Computed values

With GLLB-SC, we obtain for a (010)-oriented monoclinic ZnCd3S2Se2 surface (Cm) (4.1 Å thin film) a calculated E_g of 4.25 eV. Experiment gives ZnO (F-43m) a band gap of 3.27 eV (zinc blende). Calculations on zincblende ZnO with PBE0@PBE yield a calculated E_g of 3.21 eV. With PBEsol, we obtain for a (001)-oriented tetragonal Pd2Pt surface (I4/mmm) (5.9 Å thin film) a density of states N(E) averaged over approximately E_F ± 0.2 eV of 2.261 states/eV per atom. With PBE, we obtain for a neutral Fe-site vacancy in trigonal FeNbB (P31m) (27 atoms/cell) a density of states N(E) averaged over approximately E_F ± 0.4 eV of 0.534 states/eV per atom, a spin polarization near the Fermi level of 2.37 % and a largest atomic spin magnetic moment of 1.267 μB. Calculations on a (100)-oriented FeB-type HfSi surface (Pnma) (6.8 Å thin film) with r2SCAN (remark: doubtful: it includes the strain energy of another functional's geometry) yield a surface energy γ of 2.59 J/m^2. Calculations on pyrochlore In2Ge2O7 with r2SCAN yield a formation energy per atom of -1.84 eV/atom. Calculations on a (100)-oriented CaBe2Ge2-type Ni2ThP2 surface (4.1 Å thin film) with MACE-MPA-0 (machine-learned potential) yield a surface energy γ of 1.14 J/m^2. Calculations on a (11-20)-oriented trigonal AlIn2P2As surface (P3m1) (8.2 Å thin film) with RPBE yield an ionization energy of 5.10 eV. With PBEsol, we obtain for a (010)-oriented orthorhombic HfTi2CN2 surface (Imm2) (8.7 Å thin film) a work function φ of 3.05 eV. Calculations on a substitutional Ta impurity at the W site (site 1 of 2) in monoclinic WSnO5 (Pm) (1 out of 4) with HSE06 yield a calculated largest energy gap near the Fermi level of 2.447 eV, a calculated HOMO-LUMO gap of 0.000 eV, a cell spin magnetic moment of 0.999 μB and a largest atomic spin magnetic moment of 0.172 μB. Calculations on neutral interstitial W in monoclinic WHfO5 (Pm) (28 atoms/cell) with r2SCAN yield a density of states N(E) averaged over approximately E_F ± 0.4 eV of 0.279 states/eV per atom. With PBEsol0, we obtain for a substitutional Te impurity at the I site in trigonal Na3Cl2I (P-3m1) (1 out of 4) (remark: doubtful) a cell spin magnetic moment of 1 μB. Calculations on tetragonal In2Zn2Se3S (P4/mmm) with PBEsol yield a K_0 of 73 GPa. With PBE, we obtain for a (100)-oriented orthorhombic AlGa2As2Sb surface (Imm2) (6.3 Å thin film) an electron affinity (EA) of 4.72 eV. Calculations on a sheet of HPbOCl (C2/m) (2 layers) with LDA yield an ionization energy of 6.20 eV. Calculations on a substitutional C impurity at the N site in rhombohedral Ti3N2 (R-3c) (25% C substitution) with PBEsol yield a density of states N(E) averaged over approximately E_F ± 0.4 eV of 0.576 states/eV per atom. Calculations on a (010)-oriented monoclinic NiFeB2 surface (P21/m) (7.5 Å thin film) with PBEsol (remark: doubtful) yield a surface energy γ of 3.30 J/m^2. With PBEsol, we obtain for a (11-20) film of InGaN2 (about 8 Å thick (on the ordered crystal's own axes), with Sb for the outermost In) an electron affinity (EA) of 3.69 eV. Calculations on a (001)-oriented orthorhombic Pb3SSe2 surface (Immm) (19.2 Å thin film) with r2SCAN yield an ionization energy of 4.61 eV. With RPBE, we obtain for the (111) surface of Tl (Im-3m) (9.2 Å film) (remark: doubtful) a density of states N(E) averaged over approximately E_F ± 0.2 eV of 0.260 states/eV per atom. With rev-vdW-DF2, we obtain for a neutral W-on-S antisite (next to 3 Mo) in hexagonal ordered W0.5Mo0.5S2 (P-6m2) (vs. pure elements, 24 atoms/cell) a formation energy E_f of 6.25 eV. Calculations on a (0001)-oriented 4H hexagonal Ag surface (4.7 Å thin film) with PBEsol yield a mean nearest-neighbour (NN) spacing of 2.840 Å, a height difference between the highest and lowest nuclei in the film of 2.314 Å and a minimum distance between any two atoms of 2.840 Å. When Sn2Rb2O3 (R-3m) is measured, a = 6.086, c = 15.101 Å (diffraction). Calculations on rhombohedral Sn2Rb2O3 (R-3m) with PBE yield a unit cell dimension a of 6.238 Å, a c-axis length of 15.34 Å, a ρ of 4.398 g cm⁻³, a mean nearest-neighbour (NN) spacing of 2.380 Å and a mean bond length at the Rb site for 6-fold coordination of 3.123 Å. With PBE, we obtain for a (001) film of Cu2Sb (ca. 12 Å thick, outermost antimony exchanged for arsenic) a mean nearest-neighbour (NN) spacing of 2.562 Å, a z_max − z_min of the atomic positions of 9.408 Å and a nearest-neighbor distance between a substituted site and the rest of the film of 2.574 Å.